Calculated properties

compound  space group  expt.  functional  remark  volume [Å³ per atom]
Zr3CN2  P6_322, #182  -  MACE-MPA-0 (machine-learned potential)  -  12.5
SnGeTeSe  Cm  -  PBE  -  29.1
GeP  C2/m  volume 20.75 Å³/atom (90 K, diffraction)  MACE-MPA-0+D3(BJ) (machine-learned potential)  -  20.7
GeSiO4  C2  -  r²SCAN  -  16.6
CrTaO4  I41md  -  r²SCAN+rVV10  -  10.8
wurtzite InSb  P63mc  InSb (F-43m): volume 33.85 Å³/atom (diffraction)  PET-MAD-S 1.6 (machine-learned potential)  -  35.0
FePTe3  C2/m, #12  -  rev-vdW-DF2  -  24.3
In2GaAlS6  R3  -  PBE  -  20.4
Si4SnGe3  P-43m  -  PET-OMat-S (machine-learned potential)  -  23.4
K6BiSbS8  Cm, #8  -  PBE+D3  doubtful  29.2
antiferrodistortive SrTiO3  -  volume 11.84 Å³/atom (diffraction)  SevenNet-l3i5+D3(BJ) (machine-learned potential)  -  12.0
BiSb3SeTe5  Cm, #8  -  PBE  -  34.0
MgZn3Ge2Si2N8  P1, #1  -  PBE  -  11.2
tetragonal BaNi2As2  I4/mmm  -  PET-OMat-S (machine-learned potential)  -  20.3
CoRh2CuAl8  Cmmm, #65  -  PBEsol  -  16.1
Al2Cu  Pmmm, #47  Al2Cu (I4/mcm): volume 14.96 Å³/atom (diffraction)  EAM (force field)  -  13.8
Si5Ge3  P-43m, #215  -  PBE  -  21.7
Zn5Se4Te  I-4m2, #119  -  Stillinger-Weber (force field)  -  24.0
InAl3PAs3  Pm, #6  -  PBEsol  -  23.4
CoMnP  Pnma, #62  volume 11.68 Å³/atom (diffraction)  MACE-MPA-0 (machine-learned potential)  -  11.3
Cu2HfP2  P-3m1, #164  -  PBEsol  -  15.0
InAlPAs  Cm, #8  -  PBEsol+D3(BJ)  -  23.4
AuAlGa  F-43m, #216  -  PBEsol  -  18.2
demicheleite-(I) (BiSI)  Pnma  volume 29.62 Å³/atom (diffraction)  PBE+D3(BJ)  -  29.8